{"compound": "LiCaVO4", "space_group": "I212121", "system": "gap: own, wavelength: 589, thickness: 500", "method": "r2SCAN+U with independent particles and r2SCAN+U's gap, at 589 nm", "refractive index at 589 nm (for photon energies below the direct gap)": 2.11, "optical birefringence at λ = 589 nm (provided ħω is below the direct bandgap)": 0.097}
{"compound": "MgSn2", "space_group": "Immm", "method": "PBE", "calculated band gap [eV]": 0.00}
{"compound": "Co3Sb4O6F6", "space_group": "R3", "method": "r2SCAN+U", "cell volume per atom [Å^3/atom]": 14.4, "experiment": "Co3Sb4O6F6 (I-43m): volume 14.38 Å³/atom (293 K, diffraction)"}
{"compound": "HfGeSe", "space_group": "P4/nmm", "method": "r2SCAN", "incompressibility [GPa]": 117}
{"compound": "V2AlB6", "space_group": "R-3m", "system": "non-spin-polarized", "method": "r2SCAN", "calculated density [g/cm3]": 4.51, "E_coh per atom [eV per atom]": 6.08, "N(EF) [per eV per atom]": 0.36}
{"compound": "nitronium nitrate (N2O5)", "space_group": "P63/mmc", "method": "r2SCAN+rVV10", "cell volume per atom [Å^3/atom]": 11.3, "experiment": "volume 11.89 Å³/atom (diffraction)"}
{"compound": "RbLi2AsS4", "space_group": "I-42m", "method": "r2SCAN", "cell volume per atom [Å^3/atom]": 23.6}
{"compound": "Li2ScPd2As2", "space_group": "R-3m", "method": "r2SCAN", "cell volume per atom [Å^3/atom]": 16.1}
{"compound": "Th(AsO4)Cl", "space_group": "C2/m", "method": "HSE06", "calculated band gap [eV]": 5.67}
{"compound": "6H-Ba3YRu2O9", "method": "r2SCAN", "E_form [eV per atom]": -2.52}
{"compound": "Ba4Ta2WMoO12", "space_group": "I41/amd", "method": "r2SCAN", "max. atomic moment [μB]": 1.47, "μ0M [T]": 0.00}
{"compound": "BaLaPt7", "space_group": "R-3m", "method": "r2SCAN", "shear modulus G [GPa]": 59, "Young's modulus [GPa]": 158}
{"compound": "Na2O2 (disodium peroxide)", "space_group": "P63/mmc", "method": "PBE", "cell volume per atom [Å^3/atom]": 12.9, "experiment": "Na2O2 (P-62m): volume 12.48 Å³/atom (diffraction)"}
{"compound": "Li6Zn5O8", "space_group": "Pmm2", "method": "r2SCAN", "net spin moment [μB/atom]": 0.00}
{"compound": "CaFeAlTe4", "space_group": "P3m1", "method": "PBE", "cell volume per atom [Å^3/atom]": 34.1}
{"compound": "Na3TaS4", "space_group": "I-43m", "method": "HSE06", "calculated smallest valence-to-conduction band separation at the same k-point [eV]": 3.14}
{"compound": "Ba3SnO4(O2)", "space_group": "Cmmm", "method": "HSE06", "net spin moment [μB/atom]": 0.00}
{"compound": "Na2TeCl6", "space_group": "R-3", "method": "HSE06", "calculated band gap [eV]": 3.86}
{"compound": "SrLaAsTe", "space_group": "P4/nmm", "method": "r2SCAN+rVV10", "net spin moment [μB/atom]": 0.00}
{"compound": "LiSbS2", "space_group": "Pnma", "method": "r2SCAN+D4", "calculated density [g/cm3]": 3.64, "formation energy with respect to competing phases [meV/atom]": -15}
{"compound": "TiPO3F3", "space_group": "P-1", "method": "r2SCAN+rVV10", "E_form [eV per atom]": -3.07}
{"compound": "CaMgRh2In2", "space_group": "P21/m", "system": "non-spin-polarized", "method": "r2SCAN", "incompressibility [GPa]": 85}
{"compound": "K3ScBi2", "space_group": "Ibam", "method": "HSE06", "calculated band gap [eV]": 1.09}
{"compound": "LiTcO4 (lithium pertechnetate)", "space_group": "Cmcm", "method": "r2SCAN", "calculated density [g/cm3]": 3.58, "formation energy with respect to competing phases [meV/atom]": 6, "E_coh per atom [eV per atom]": 4.99}